DFT results

Crystal  Space group  Case  Method  Remark  Result  observed
isoferroplatinum (FePt₃)  -  biaxial ε∥ = +1.6%, (001) plane  LDA  not the ground state  magnetic moment 1.03 Bohr magnetons per atom  unstrained FePt3 (disordered, Fm-3m): saturation moment per atom 1 μB (disordered by plastic deformation, 24.9 at.% Fe)
Y4Au2ZnGa  R-3m  -  PBEsol  -  N(E) within ~0.2 eV of EF 0.819 states/eV per atom; GH 29.04 GPa; VRH-averaged elastic modulus E 77.93 GPa; C11 129.8 GPa; C12 61.69 GPa; C13 57.96 GPa  -
SiP₂O₇  P6₃/m  biaxial ε∥ = -1%, (0001) plane  HSE06@PBE  -  calculated minimum direct band gap 8.204 eV  -
KErO2  R-3m  +0.8% uniaxial strain along [0001]  r2SCAN  -  largest local spin magnetic moment μ_spin 2.922 μ_B  -
AgScTeS  I2₁2₁2₁  -  HSE03  -  calculated bandgap energy 1.66 eV  -
MnH2  Pbcn  on the lattice of MgH2  PBEsol  -  N(E) within ~0.4 eV of EF 0.470 states/eV per atom; spin polarisation of the electronic states near the Fermi level -49.45 %; largest local spin magnetic moment μ_spin 3.518 μ_B  -
Ga₄AlN₂As₃  R3m  biaxial ε∥ = +2%, (0001) plane  PET-MAD-S 1.6 (machine-learned potential)  -  volume per atom 18.2 Å3/atom  -
Ta₃Sb₄ (tantalum antimonide)  I4/mmm  -  PET-OMAD-S (machine-learned potential)  -  compression modulus 115 GPa  -
C40 TaSi2  P6422  -  r2SCAN  -  volume per atom 14.4 Å3/atom  volume 14.47 Å³/atom (diffraction)
Sr₂BiSbO₆  R3̄  -  HSE06  -  calculated bandgap energy 3.32 eV  -
NbVMo₄ intermetallic  P2₁/m  (001) biaxial strain, ε∥ = +2.4%, ε⊥ = 0  r2SCAN  doubtful  energy relative to the unstrained structure 28.93 meV per atom  -
wolframite-type MgWO₄  P2/c  biaxial ε∥ = +0.5%, (001) plane  HSE06  -  calculated minimum direct band gap 4.963 eV; directionally averaged hole effective mass (harmonic mean) 2.375 m_0; energy relative to the unstrained structure 0.269 meV per atom; ⟨σ∥⟩ (tension positive) 1.292 GPa  unstrained MgWO4 (wolframite, monoclinic, P2/c): band gap 4.06 eV